CuAu2In in P4/mmm; PET-OMat-S (machine-learned potential); bulk modulus: 104 GPa
τ-MnAl in P4/mmm, -2.4% biaxial strain in the (110) plane; rev-vdW-DF2 (remark: without LO-TO splitting); highest zone-center phonon: 358 cm-1
GaAl2N3 in Imm2, at 12 GPa; GLLB-SC; calculated smallest direct gap: 5.676 eV [measured: GaAl2N3 (alloy, P63mc): band gap 4.87 eV (film, optical transmittance and reflectance)]
tetragonal BaMgAl in I4/mmm, #139, -2% uniaxial strain along [110]; r²SCAN; lowest optical phonon at the zone centre (negative if imaginary): 68.19 cm⁻¹
cubic SrIn5 in F-43m, #216; r²SCAN (remark: doubtful); density of states within about 0.2 eV of the Fermi level: 0.471 states/eV per atom
delafossite AgInO2 in R-3m, #166, -3% uniaxial strain along [11-20], other dimensions held; DSH; calculated band gap: 2.34 eV [measured: unstrained AgInO2 (α, delafossite, R-3m): band gap 1.9 eV]
orthorhombic Sc2SSe2 in Immm, #71; PBEsol; formation energy: -1.77 eV/atom
γ-Si3N4, +4.5% uniaxial strain along [111]; GFN1-xTB (tight binding); volume: 9.3 Å³/atom [measured: unstrained Si3N4 (P63/m): volume 10.39 Å³/atom (150 K, diffraction)]
CdHe2HfF6 in Fm-3m; PBEsol; electron effective mass: 0.77 m_e
orthorhombic CaAuP in Amm2, #38; AM05; volume: 20.6 Å³/atom [measured: CaAuP (P63/mmc): volume 20.47 Å³/atom (diffraction)]
Y5SbP4 in Immm; SevenNet-l3i5 (machine-learned potential); volume: 24.3 Å³/atom
cubic double perovskite Sr2AlTaO6, -2.4% uniaxial strain along [001]; HSE06+BSE; binding energy of the lowest direct exciton: 0.590 eV; refractive index at 589 nm with excitons: 2.114
rhombohedral BiSc3S2Te4 in R3m, #160; rVV10; formation energy: -1.07 eV/atom
Cu2InAlSSe3 in P1; r²SCAN; electron effective mass: 0.13 m_e
cubic MgZrNi2 in Fm-3m, #225; r²SCAN; formation energy: -0.31 eV/atom
tetragonal Pt5InSi in P4/mmm, #123; r²SCAN; resistivity from phonons at 300 K (in the basal plane): 14.55 μΩ cm; resistivity from phonons at 300 K (along c): 18.60 μΩ cm; electron-phonon coupling constant λ: 0.302; electrons' mean free path at 300 K: 10.78 nm
tetragonal Sc3AlN4 in I4/mmm, #139, +1% biaxial strain in the (001) plane; vdW-DF-cx; energy relative to the unstrained cell: 2.676 meV/atom; mean in-plane stress, positive in tension: 4.200 GPa
Be2SnZn2Te5 in Imm2; r²SCAN; formation energy: -0.36 eV/atom
monoclinic Gd3RbTl2S6 in C2/m, #12; SevenNet-l3i5 (machine-learned potential); formation energy: -1.63 eV/atom
tetragonal CrMoIr8 in P4/m, #83; r²SCAN; magnetic moment: 0.21 μB/atom
tetragonal Ta4RhAu3 in I4/mmm, #139; SCAN (remark: doubtful: it includes the strain energy of another functional's geometry); energy of mixing from TaRh and TaAu in the P4/mmm structure: -13.83 meV/atom
GaGeTe in C2/m, +2.25% uniaxial strain along [100], other dimensions held; HSE06; calculated band gap: 0.63 eV
trigonal Hf3SSe4Te in P3m1, #156, -0.5% uniaxial strain along [11-20]; r²SCAN+D3(BJ); volume: 25.5 Å³/atom
tetragonal ScHfGa6 in P4/mmm, #123; HSE06; formation energy: -0.48 eV/atom
Mg2Cd2HgSeTe4 in Cm, -3% biaxial strain in the (010) plane, other dimensions held; HSE06 (remark: without LO-TO splitting); highest zone-center phonon: 306 cm-1
cubic Cs2NaCdF6 in Fm-3m, #225, +2.4% biaxial strain in the (001) plane; PET-MAD-S 1.6 (machine-learned potential) (remark: without LO-TO splitting); highest zone-center phonon: 434 cm-1
monoclinic Pb2O3 in P2_1/c, #14, +1% uniaxial strain along [100]; r²SCAN (remark: without LO-TO splitting); highest zone-center phonon: 565 cm-1
cubic PtSe2 in Fd-3m, #227, on the lattice of PtS2; HSE06; calculated smallest direct gap: 1.276 eV
monoclinic In3Al2As2NP2 in Cm, #8; r²SCAN; formation energy: -0.47 eV/atom
monoclinic NbHgI4 in C2/m, #12; HSE06+D3(BJ) (remark: without LO-TO splitting); highest zone-center phonon: 213 cm-1
tetragonal VFe2Rh in I4/mmm, #139; LDA; magnetic moment: 0.32 μB/atom
monoclinic Au4SnSiBi4 in Pm, #6, +0.75% biaxial strain in the (001) plane; PET-MAD-S 1.6 (machine-learned potential) (remark: without LO-TO splitting); highest zone-center phonon: 322 cm-1